{"compound": "F2K2O5P2", "space_group": "C2/c, #15", "system": "Cs_K, 1 in 8", "method": "DD-RSH-CAM+SOC", "calculated widest gap near the Fermi level [eV]": 10.63, "calculated gap between filled and empty levels [eV]": 10.63}
{"compound": "CuC2N3", "space_group": "Cmcm", "system": "Pt substituting for Cu, 1 in 6", "method": "DFT (LDA)", "calculated widest gap near the Fermi level [eV]": 1.405, "calculated gap between filled and empty levels [eV]": 0.000}
{"compound": "YAB (Al3B4O12Y)", "system": "Ga_B (site 1 of 2), 1 in 8", "method": "DD-RSH-CAM", "calculated widest gap near the Fermi level [eV]": 9.146, "calculated gap between filled and empty levels [eV]": 9.146, "experiment": "undoped Al3B4O12Y (R32): optical gap = 7.29 eV (vacuum-ultraviolet transmission cutoff)"}
{"compound": "CrISe", "space_group": "P2_1/m, #11", "system": "S_Se, 1 in 8", "method": "DD-r2SCANH", "calculated widest gap near the Fermi level [eV]": 1.409, "calculated gap between filled and empty levels [eV]": 1.409, "net spin moment of the cell [μB]": 24, "largest spin moment on one atom [μB]": 3.289}
{"compound": "chalcopyrite silver gallium disulfide", "system": "Nb_Ga, 1 in 8", "method": "r2SCAN0", "remark": "doubtful", "calculated widest gap near the Fermi level [eV]": 2.098, "experiment": "undoped AgGaS2 (I-42d): band gap = 2.62 eV (298 K)"}
{"compound": "AgGaSSe", "space_group": "I2_12_12_1, #24", "system": "Sb_Se, 10% Sb", "method": "DFT-HSE06", "remark": "doubtful", "calculated widest gap near the Fermi level [eV]": 0.796, "experiment": "AgGaSSe (alloy, I-42d): band gap = 2.33 eV (nanostructure, UV-vis absorption edge extrapolation)"}
{"compound": "AsGaSZn", "space_group": "R3m, #160", "system": "Ge_Ga, 1 in 13", "method": "DFT-HSE06", "calculated widest gap near the Fermi level [eV]": 1.705, "calculated gap between filled and empty levels [eV]": 0.000}
{"compound": "AsGaIn2P2", "space_group": "Pm, #6", "system": "V_P[0] (site 2 of 4), 24-atom cell", "method": "DFT-HSE06", "calculated widest gap near the Fermi level [eV]": 0.500, "calculated gap between filled and empty levels [eV]": 0.000}